Calculated properties

Within DFT (LDA), Ta2O5 (space group Pmm2) (-0.8% biaxial strain in the (001) plane) is found to have an atomic volume of 12.0 Å³ per atom. Experimentally, unstrained Ta2O5 (Pmmm) has a volume of 12.73 Å³/atom (diffraction).
Ge2 N4 Sn1 (space group Pm, #6) was studied in PET-OMat-S (machine-learned potential), where its E_form equals 0.09 eV atom⁻¹.
alpha-Si3N4 (space group P31c) was studied in DFT-PBEsol, where its bulk elastic modulus equals 227 GPa. Measurements on Si3N4 (P31c) find a bulk modulus of 228.5 GPa (powder, 295 K, X-ray diffraction under static compression to 48 GPa).
Within vdW-DF-cx, Cs2 Cu1 F6 (space group Fm-3m, #225) (uniaxial strain ∥ [111]: -1%) is found to have a density of states within about 0.2 eV of the Fermi energy of 0.948 states/eV per atom and a maximum local spin moment of 0.000 μ_B.
PbZrO3 (space group Pm-3m) (on the lattice of PbTiO3) was studied in DFT-PBE (remark: without LO-TO splitting), where its maximum zone-center phonon frequency (no LO-TO splitting) equals 728 1/cm.
Within DFT-PBEsol, Cd1 Hg1 Se2 (space group P-4m2, #115) (under biaxial strain of -1% in the (001) plane) is found to have a cell length a of 4.289 Å, a cell length c of 6.193 Å, a volumetric mass density of 6.864 g/cm^3, a mean NN distance of 2.640 Å, a shortest center-to-vertex distance in the Cd coordination polyhedron of 2.635 Å and a longest Cd–neighbour distance in the first coordination sphere of 2.635 Å.
C2 N3 Nb5 (space group Immm, #71) (ε_biax = +2.4% in the (001) plane, all other strains zero) was studied in DFT-PBE, where its mean NN distance equals 2.229 Å, its shortest center-to-vertex distance in the N coordination polyhedron equals 2.251 Å and its longest N–neighbour distance in the first coordination sphere equals 2.319 Å.
La1 Sc1 Te3 (space group P3m1, #156) was studied in PBE+D3(BJ), where its atomic volume equals 37.9 Å³ per atom.
A 2D slab of Mo1 S2 Se2 W1 (isotropic in-plane strain of +0.8%) was studied in GFN1-xTB (tight binding), where its softest optical mode frequency at q = 0 (negative if unstable) equals 57.26 1/cm.
SnGeSi2O8 (space group Cmm2) was studied in rigid-ion Morse (force field), where its atomic volume equals 9.5 Å³ per atom.
Within DFT-r2SCAN, Al6 Ga1 Sb7 (space group R3m, #160) is found to have a hole conductivity effective mass (directional harmonic mean) of 0.166 m₀.
Within DFT (LDA), Cu2 H2 Pd1 (space group I4/mmm, #139) is found to have a computed energy band gap of 0.00 eV.
Within DFT-PBE, tetragonal PbTiO3 (space group P4mm) is found to have a static relative permittivity of 32.9. In the lab, it shows a static permittivity of 200 (tetragonal perovskite, 298 K).
Cd2 Hg2 S1 Te3 (space group Pm, #6) (ε_biax = +2.4% in the (100) plane, all other strains zero) was studied in Stillinger-Weber (force field), where its E_strained − E_unstrained equals 11.06 meV per atom and its mean in-plane normal stress in the tension-positive convention equals 2.233 GPa.
Within DFT-r2SCAN, Eu1 Pb3 (space group P4/mmm, #123) is found to have a net magnetization of 0.00 μB/atom.
Fe1 Pt3 Zr2 (space group R-3m, #166) was studied in MACE-MPA-0 (machine-learned potential), where its bulk elastic modulus equals 198 GPa.
Within DFT-PBE, Ge1 Si7 Sn2 (space group Cm, #8) (under biaxial strain of -1% in the (010) plane) is found to have a cell length a of 20.75 Å, a lattice parameter b of 4.064 Å, a cell length c of 5.680 Å, a volumetric mass density of 3.651 g/cm^3, a mean NN distance of 2.408 Å and a shortest center-to-vertex distance in the Si coordination polyhedron of 2.353 Å.
Within SevenNet-l3i5 (machine-learned potential), O9 Pb3 Ti2 Zr1 (space group P4mm, #99) (uniaxial strain ∥ [110]: +3%) is found to have an atomic volume of 14.1 Å³ per atom.
TaVMoSi6 (space group P2) was studied in PET-MAD-S 1.6 (machine-learned potential), where its E_form equals -0.43 eV atom⁻¹.
Within SevenNet-l3i5 (machine-learned potential), tetragonal SrSnO3 (space group I4/mcm) (-3% biaxial strain in the (100) plane) is found to have an atomic volume of 13.3 Å³ per atom. Experimentally, unstrained SrSnO3 (Pnma) has a volume of 13.07 Å³/atom (diffraction).
Within DFT-PBE, N3 Nb2 Ta1 (space group I4/mmm, #139) (remark: doubtful: it includes the strain energy of another functional's geometry) is found to have an E_form of -1.13 eV atom⁻¹.
As1 In3 P2 (space group Imm2, #44) was studied in PBE+D4, where its bulk elastic modulus equals 61 GPa.
Within GW (G0W0 from PBE), cubic perovskite PbSnO3 (space group Pm-3m) is found to have a computed energy band gap of 2.75 eV. When PbSnO3 (Fd-3m) is measured, the band gap is 2.8 eV (powder, UV-vis diffuse reflectance).
Within DFT-PBEsol, Al3 Ga1 N4 (space group P3m1, #156) (uniaxial strain ∥ [0001]: +0.8%) is found to have a static relative permittivity of 9.1.
Within PET-OMat-S (machine-learned potential), quartz (SiO2) (space group P3_121, #152) (under biaxial strain of +3% in the (11-20) plane) is found to have an atomic volume of 14.1 Å³ per atom. In the lab, unstrained SiO2 (P3121) shows a volume of 12.58 Å³/atom (diffraction).
thortveitite-type In2Ge2O7 (uniaxial strain ∥ [100]: -1.6%) was studied in HSE06@PBE, where its computed energy band gap equals 3.51 eV. Experiment gives unstrained In2Ge2O7 (C2/m) a band gap of 4.43 eV.
Within HSE06+D3(BJ), a 2D slab of Ga1 In1 Se2 (uniaxial ΔL/L_0 = -0.8% along the in-plane direction orthogonal to a shortest lattice vector) (remark: doubtful: the step to a band edge, which was taken from another method's bands, may not hold here) is found to have a computed energy band gap of 2.32 eV.
Al3 As1 Sb2 (space group Imm2, #44) was studied in revPBE, where its atomic volume equals 28.4 Å³ per atom.
MgZnW2O8 (space group P2) (+1% biaxial strain in the (001) plane) was studied in PBE0@PBE, where its computed energy band gap equals 5.54 eV.
Within DFT-PBE, anatase-type SnO2 is found to have a volumetric mass density of 5.863 g/cm^3, a mean NN distance of 2.087 Å, a cell length a of 4.056 Å, a cell length c of 10.38 Å and a minimum pair distance r_min around Sn sites of 2.087 Å. In the lab, SnO2 (tetragonal, P42/mnm) shows a density of 7 g/cm³.
SiSe2 (space group P3121) was studied in PBE0, where its computed energy band gap equals 3.04 eV. Experiment gives SiSe2 (phase not stated) a band gap of 2.4 eV.
Within PET-OMAD-S (machine-learned potential), delta3-MoN (initial symmetry P63mc) is found to have an atomic volume of 9.8 Å³ per atom. In the lab, it shows a volume of 10.01 Å³/atom (diffraction).